YNbO₄ (yttrium niobium oxide) (Cmc2₁, #36) | DFT (r2SCAN) (remark: without LO-TO splitting) | highest zone-center phonon: 866 cm⁻¹; vs experiment: YNbO4 (M fergusonite (monoclinic), C2/c): highest zone-centre phonon 832 cm⁻¹ (Raman-active modes only, Raman spectroscopy)
EuLaPo₂ (P4/mmm, #123) | DFT (r2SCAN) | bulk modulus: 42 GPa
zincblende MgSe, (111) biaxial strain, ε = +1.5% | QSGW | theoretical band gap: 4.8 eV; vs experiment: unstrained MgSe (zinc blende, F-43m): band gap 4.05 eV (300 K)
wolframite-type MoNiO₄ (P2/c, #13), -2.4% [100] uniaxial strain | DFT (r2SCAN) (remark: not the ground state) | largest spin moment on one atom: 1.642 μB | energy relative to the unstrained cell: 3.107 meV/atom | uniaxial stress, positive in tension: -3.929 GPa; vs experiment: unstrained MoNiO4 (C2/m): ordered moment 1.62 μB (for Ni, 1.5 K, neutron powder diffraction)
LiCa₂AgBr₆ (lithium calcium silver bromide) (R3, #146) | PET-MAD-S 1.6 (machine-learned potential) | lowest optical phonon at the zone centre (negative if imaginary): 49.48 cm⁻¹
In3Tl3AlAs7 (R3m) | MACE-MPA-0 (machine-learned potential) (remark: without LO-TO splitting) | highest zone-center phonon: 306 cm⁻¹
Y-Mg-Zn-Al compound YMgZnAl (F-43m, #216), external pressure of 1.5 GPa | hybrid DFT (HSE06) | lowest optical phonon at the zone centre (negative if imaginary): 142.0 cm⁻¹
orthorhombic Sb₂S₃, (001) biaxial strain, ε = +4.5% | HSE06+D3(BJ) | theoretical band gap: 1.6 eV; vs experiment: unstrained Sb2S3 (Pnma): band gap 1.62 eV
AgMg₂GaSe₄ (silver magnesium gallium selenide) (I-42m, #121) | revM11 | theoretical smallest direct gap: 6.969 eV
Sc₂GaN₃ (scandium gallium nitride) (P-3m1, #164) | PET-OMAD-S (machine-learned potential) | volume: 11 Å³ per atom
AgGeP (R3m, #160) | DFT (PBEsol) (remark: without LO-TO splitting) | highest zone-center phonon: 431 cm⁻¹
Sr2LaRuO6 (R-3) | DFT (PBEsol) (remark: not the ground state) | theoretical band gap: 0.2 eV
wurtzite BeTe, external pressure of 4 GPa | DFT (r2SCAN) | lowest optical phonon at the zone centre (negative if imaginary): 68.19 cm⁻¹ | mean lattice thermal conductivity at 300 K: 79.84 W/(m K) | lattice thermal conductivity across the c axis at 300 K: 81.47 W/(m K) | lattice thermal conductivity along the c axis at 300 K: 76.58 W/(m K) | mean lattice thermal conductivity at 300 K with a single isotope of each element: 156.2 W/(m K)
S (P3221), -0.75% uniaxial strain along [0001] | HSE06+D3 (remark: without LO-TO splitting) | highest zone-center phonon: 526 cm⁻¹; vs experiment: unstrained S (orthorhombic (rhombic), Fddd): highest zone-centre phonon 473 cm⁻¹ (polycrystal, 300 K, Raman-active Ag internal mode, Raman scattering)
ordered GaTe₀.₅Se₀.₅ (P4mm, #99) | DFT (LDA) | volume: 22 Å³ per atom
YbOCl (R-3m, #166), external pressure of 6 GPa | LDA (VWN) | density of states within about 0.2 eV of the Fermi level: 3.611 states/eV per atom
CdSnSe₂ (cadmium tin selenide) (P4/mmm, #123) | PBEsol+D3(BJ) | volume: 23 Å³ per atom
Ta-Ru-Ni-Cu compound TaRuNiCu (Pmmm, #47), (001) biaxial strain, ε = -0.8% | hybrid DFT (HSE06) | theoretical band gap: 0.0 eV
Mn-Mo-W compound Mn₆Mo₂W (Fmmm, #69) | DFT (LDA) (remark: doubtful) | theoretical band gap: 0.0 eV
BaSnO3 (R-3c) | GW (G0W0@PBE) | theoretical band gap: 2.3 eV; vs experiment: BaSnO3 (cubic perovskite, Pm-3m): band gap 2.99 eV (single crystal, 300 K, optical absorption)
SnZnNa₂SeTe₃ (Cm, #8) | DFT (PBEsol) (remark: without LO-TO splitting) | highest zone-center phonon: 214 cm⁻¹
KRhSe2 (P-3m1) | MACE-MPA-0 (machine-learned potential) | bulk modulus: 47 GPa
ordered In₀.₅Ga₀.₅Se (Pmn2₁, #31) | DFT (PBEsol) | volume: 24 Å³ per atom
HfCuCd (P4/nmm) | AM05 | formation energy: 0.2 eV per atom